Calculated properties

| Formula | Space group | Case | Functional | Remark | top zone-centre optical mode [cm-1] | experiment |
|---|---|---|---|---|---|---|
| ReO$_3$ (rhenium(VI) oxide) | P6$_3$22, #182 | +3% biaxial strain in the (0001) plane | r2SCAN meta-GGA | without LO-TO splitting | 878 | - |
| GaAlSbBi | Pmm2 | - | DFT (PBE) | without LO-TO splitting | 295 | - |
| Li2HfMoO6 | C2 | - | DFT (PBE) | without LO-TO splitting | 737 | - |
| ThHg2 | P63/mmc | -1.2% biaxial strain in the (10-10) plane | r2SCAN meta-GGA | without LO-TO splitting | 133 | - |
| TiCoBi | F-43m | - | DFT (PBEsol) | without LO-TO splitting | 241 | - |
| GeSi$_2$ | P$\bar{3}$m1, #164 | +3.6% biaxial strain in the (0001) plane, other dimensions held | GFN1-xTB (tight binding) | without LO-TO splitting | 381 | - |
| YF$_3$ (yttrium(III) fluoride) | Pm$\bar{3}$m, #221 | - | DFT (PBE) | doubtful; without LO-TO splitting | 406 | YF3 (Pnma): highest zone-centre phonon 514 cm⁻¹ (295 K, polarized Raman) |
| AlY$_6$Li | P$\bar{6}$m2, #187 | - | DFT (PBE) | without LO-TO splitting | 312 | - |
| CuPt-ordered In$_{0.5}$Ga$_{0.5}$Sb | R3m, #160 | - | DFT (PBE) | without LO-TO splitting | 194 | - |
| PtTe$_2$ (platinum ditelluride) | - | ultrathin sheet | DFT (PBEsol) | without LO-TO splitting | 183 | - |
| SiGe | R3m | +1% biaxial strain in the (0001) plane | r2SCAN meta-GGA | without LO-TO splitting | 458 | Si0.5Ge0.5 (diamond-type random alloy, Fd-3m): highest zone-centre phonon 490 cm⁻¹ (film, 300 K, Raman scattering) |
| low cristobalite (silicon(IV) oxide) | - | - | PET-OMAD-S (machine-learned potential) | without LO-TO splitting | 1165 | highest zone-centre phonon 1196 cm⁻¹ (powder, infrared spectroscopy) |
| NbP (niobium monophosphide) | I4$_1$md, #109 | -3% biaxial strain in the (001) plane, other dimensions held | PET-MAD-S 1.6 (machine-learned potential) | without LO-TO splitting | 409 | unstrained NbP (I41md): highest zone-centre phonon 391 cm⁻¹ (single crystal, Raman at room temperature) |
| β-GaS | P63/mmc | +2% biaxial strain in the (0001) plane, other dimensions held | MACE-MPA-0+D3(BJ) (machine-learned potential) | without LO-TO splitting | 340 | unstrained GaS (β, P63/mmc): highest zone-centre phonon 360.7 cm⁻¹ (293 K, A1g, Raman-active modes, Raman scattering) |
| rock-salt vanadium(IV) carbide | Fm$\bar{3}$m, #225 | at 5 GPa | optB88-vdW | without LO-TO splitting | 548 | - |
| Sc$_2$AlN$_3$ | I4/mmm, #139 | +3% uniaxial strain along [110], other dimensions held | r2SCAN meta-GGA | without LO-TO splitting | 732 | - |
| cubic perovskite strontium titanium oxide | - | +1% uniaxial strain along [001] | PET-OMat-S (machine-learned potential) | without LO-TO splitting | 510 | unstrained SrTiO3 (cubic perovskite, Pm-3m): highest zone-centre phonon 546.1 cm⁻¹ (single crystal, 300 K, FTIR reflectivity) |
| 1T-tantalum(IV) selenide | - | -2.25% biaxial strain in the (0001) plane, other dimensions held | PBE+D3(BJ) | without LO-TO splitting | 278 | - |
| HgZn$_2$Pb | F$\bar{4}$3m, #216 | - | PET-OMat-S (machine-learned potential) | without LO-TO splitting | 70 | - |
| HfTi$_2$CN$_2$ | P3m1, #156 | - | PET-OMat-S (machine-learned potential) | without LO-TO splitting | 627 | - |
| Sc$_2$InAlN$_4$ | P2/m, #10 | -0.5% biaxial strain in the (001) plane | DFT-LDA | without LO-TO splitting | 702 | - |
| GaAl2As2Sb | P3m1 | - | PET-OMat-S (machine-learned potential) | without LO-TO splitting | 352 | - |
| MoRu | P$\bar{6}$m2, #187 | +0.8% biaxial strain in the (0001) plane | DFT (PBEsol) | without LO-TO splitting | 161 | - |
| ordered In$_{0.5}$Al$_{1.5}$O$_3$ | R3, #146 | - | SevenNet-l3i5+D3(BJ) (machine-learned potential) | without LO-TO splitting | 712 | - |